{"compound": "pyrochlore silver antimonate", "method": "r²SCAN0", "lattice parameter a [Å]": 10.213, "lab value": "a = 10.32 Å (pyrochlore type, X-ray powder diffraction)"}
{"compound": "bis-boronic acid (H4B2O4)", "space_group": "P2_1/c, no. 14", "method": "revPBE+D3", "lattice parameter a [Å]": 7.442, "cell length b [Å]": 7.678, "lattice parameter c [Å]": 7.139, "crystallographic angle β [°]": 116.48}
{"compound": "In4(P2S6)3", "space_group": "P2_1/c, no. 14", "method": "r2SCAN", "lattice parameter a [Å]": 7.129, "cell length b [Å]": 10.607, "lattice parameter c [Å]": 18.394, "crystallographic angle β [°]": 106.70}
{"compound": "AlB2-type magnesium diboride", "space_group": "P6/mmm, no. 191", "method": "vdW-DF3-opt2", "lattice parameter a [Å]": 3.068, "lattice parameter c [Å]": 3.499, "lab value": "a = 3.086, c = 3.524 Å (powder, 298 K, X-ray diffraction)"}
{"compound": "BaMn2P2", "space_group": "I4/mmm, no. 139", "method": "revPBE+D3", "lattice parameter a [Å]": 3.741, "lattice parameter c [Å]": 12.621, "lab value": "a = 4.038, c = 13.065 Å (ThCr2Si2-type tetragonal, 300 K, powder XRD)"}
{"compound": "La3Se4", "space_group": "I-43d", "method": "PBE0", "lattice parameter a [Å]": 9.063, "lab value": "a = 9.06 Å (diffraction)"}
{"compound": "Sr2ZnSn2OS6", "space_group": "P-42_1m, no. 113", "method": "r²SCAN+D3", "lattice parameter a [Å]": 9.644, "lattice parameter c [Å]": 6.325, "lab value": "a = 9.664, c = 6.33 Å (tetragonal)"}
{"compound": "rocksalt lead(II) telluride", "space_group": "Fm-3m, no. 225", "method": "SCAN", "lattice parameter a [Å]": 6.494, "lab value": "a = 6.46 Å (single crystal, 300 K)"}
{"compound": "double perovskite lanthanum magnesium titanate", "method": "r²SCAN0", "lattice parameter a [Å]": 5.531, "cell length b [Å]": 5.553, "lattice parameter c [Å]": 9.574, "crystallographic angle β [°]": 125.21, "lab value": "a = 5.564 Å (powder XRD, on the paper's own axes)"}
{"compound": "CaMn2O4", "space_group": "Pbcm, no. 57", "method": "B3LYP", "lattice parameter a [Å]": 3.221, "cell length b [Å]": 10.111, "lattice parameter c [Å]": 9.717, "lab value": "a = 3.127, b = 9.899, c = 9.627 Å (2 K, diffraction, on the paper's own axes)"}
{"compound": "Co2SiO4", "space_group": "Pnma", "method": "PBE+U", "lattice parameter a [Å]": 10.436, "cell length b [Å]": 6.087, "lattice parameter c [Å]": 4.843, "lab value": "a = 10.284 Å (powder XRD with Si standard, on the paper's own axes)"}
{"compound": "C15 ScAl2", "space_group": "Fd-3m, no. 227", "method": "r²SCAN0", "lattice parameter a [Å]": 7.544, "lab value": "a = 7.58 Å (powder XRD)"}